Computed values

With HSE06@PBE, we obtain for InAlO3 (space group R32) (under uniaxial strain of +2.25% in the [1-100] direction) a computed E_gap of 4.0 eV.

With GGA-PBEsol, we obtain for SrCaHf2O6 (space group P4mm) an effective mass of electrons of 0.57 m_e.

With PW91, we obtain for Ge2STe (space group Cm) (-1.5% biaxial strain parallel to (100)) a total energy per atom referenced to zero strain of 3.203 meV/atom and a mean in-plane normal stress in the tension-positive convention of -1.333 GPa.

Calculations on Mg3Al2N4 (space group C2/c) ((100) in-plane biaxial strain of +3%, no out-of-plane cell relaxation) with SevenNet-0 (machine-learned potential) yield a total energy per atom referenced to zero strain of 19.59 meV/atom and a mean in-plane normal stress in the tension-positive convention of 8.641 GPa.

Calculations on Ba4NiRe2O12 (space group R3m) with PBE+U yield a net spin moment of 0.1 μ_B/atom.

With LDA, we obtain for IrNi3CuAl5 (space group P4mm) a density of states N(E) averaged over approximately EF ± 0.2 eV of 0.303 states/eV per atom.

Calculations on GaAl2PAs2 (space group P3m1) ((0001) in-plane biaxial strain of +2.25%, no out-of-plane cell relaxation) with HSE06@PBE yield a computed E_gap of 1.4 eV.

Calculations on ferroelectric orthorhombic ZrO2 (+0.5% biaxial strain parallel to (001)) with GGA-PBEsol (remark: doubtful) yield an effective mass of electrons of 1.85 m_e.

Calculations on Au6SnGe (space group Pmm2) with PW91 yield a density of states N(E) averaged over approximately EF ± 0.2 eV of 0.279 states/eV per atom.

Calculations on CdHgZnTe3 (space group P3m1) with Stillinger-Weber (force field) yield a Hill shear modulus of 17.89 GPa, an aggregate Young's modulus Y (VRH) of 47.56 GPa, an elastic stiffness c11 of 76.39 GPa, an elastic stiffness c12 of 36.23 GPa, an elastic stiffness c13 of 30.93 GPa and an elastic stiffness c33 of 70.35 GPa.

Calculations on a 2D sheet of W2SeTe3 with HSE06@PBE yield a computed direct band gap of 1.677 eV.

With r²SCAN, we obtain for fluorite-type CoSi2 (under 3 GPa) a density of states N(E) averaged over approximately EF ± 0.2 eV of 0.315 states/eV per atom and a mean Fermi velocity ⟨vF⟩ of 7.993 10⁵ m/s.

With PBE+D3(BJ), we obtain for GaB3N3P (space group Pmm2) (remark: doubtful) a hole conductivity effective mass (directional harmonic mean) of 0.462 m_e.

With GGA-PBEsol, we obtain for FeCoPt (space group Imm2) (under uniaxial strain of +2% in the [010] direction) an average volume per atom of 12 A^3/atom.

With PET-OMAD-S (machine-learned potential), we obtain for InF3 (space group R-3c) an average volume per atom of 15 A^3/atom. Experiment gives it a volume of 15.19 Å³/atom (diffraction).

With r²SCAN+D4, we obtain for InSb (space group Immm) ((100) in-plane biaxial strain of -1.5%, no out-of-plane cell relaxation) a density of states N(E) averaged over approximately EF ± 0.2 eV of 0.367 states/eV per atom and a mean Fermi velocity ⟨vF⟩ of 13.66 10⁵ m/s.

With GW (G0W0 from PBE), we obtain for rutile SnO2 a computed E_gap of 1.8 eV. As measured, it has an optical gap of 3.63 eV (powder, diffuse reflectance).

Calculations on CdF2 (space group P3121) with r²SCAN yield an enthalpy of formation of -2.3 eV atom⁻¹. Experimentally, CdF2 (C1 (fluorite), Fm-3m) has a formation enthalpy of -2.42 eV/atom (298.15 K).

With TPSS, we obtain for cubic PdSe2 ((110) in-plane biaxial strain of +1.5%, no out-of-plane cell relaxation) a density of states N(E) averaged over approximately EF ± 0.4 eV of 0.595 states/eV per atom.

Calculations on HfTi3O8 (space group P2) (+1% biaxial strain parallel to (001)) with GGA-PBEsol yield an average volume per atom of 11 A^3/atom.

With GGA-PBEsol, we obtain for HfSn3O8 (space group C2/m) (+2.4% biaxial strain parallel to (001)) an average volume per atom of 12 A^3/atom.

Calculations on In2NAs (space group R3m) with PET-OMAD-S (machine-learned potential) yield an average volume per atom of 21 A^3/atom.

Calculations on SnS2 (space group I-42d) with AM05 yield a hole conductivity effective mass (directional harmonic mean) of 0.575 m_e.

Calculations on rock salt NbC (space group Fm-3m) with GGA-PBE yield an average volume per atom of 11 A^3/atom. In the lab, it shows a volume of 11.16 Å³/atom (diffraction).

Calculations on Rb2Fe3ZnF12 (space group C2/m) with r²SCAN yield a net spin moment of 0.2 μ_B/atom.

With HSE06@PBE, we obtain for InGa2AlO6 (space group R3) a computed E_gap of 4.3 eV.

Calculations on K3BaSe2I (space group P4/mmm) (on the lattice of K3BaSe2Br) with GGA-PBEsol (remark: doubtful) yield a directionally averaged long-wavelength refractive index of 2.015.

With GGA-PBEsol, we obtain for ZnSiN2 (space group P3m1) an elastic-constant Debye temperature TD of 665.3 K.

With GGA-PBE, we obtain for InAlN2 (space group P3m1) (+1% biaxial strain parallel to (0001)) a computed direct band gap of 0.933 eV. When Al0.5In0.5N (alloy, wurtzite, P63mc) is measured, the optical gap is 2.56 eV (film, sputtered on sapphire, degenerate n-type 10^20-10^21 cm-3, Burstein-Moss shifted).

With r²SCAN+D3(BJ), we obtain for AlBNSb (space group R3m) a density of states N(E) averaged over approximately EF ± 0.2 eV of 0.122 states/eV per atom.

With LDA, we obtain for WAg (space group Pm-3m) an average volume per atom of 16 A^3/atom.

Calculations on Au2O3 (space group Fdd2) with MACE-MPA-0 (machine-learned potential) yield an average volume per atom of 14 A^3/atom. When it is measured, the volume is 12.95 Å³/atom (diffraction).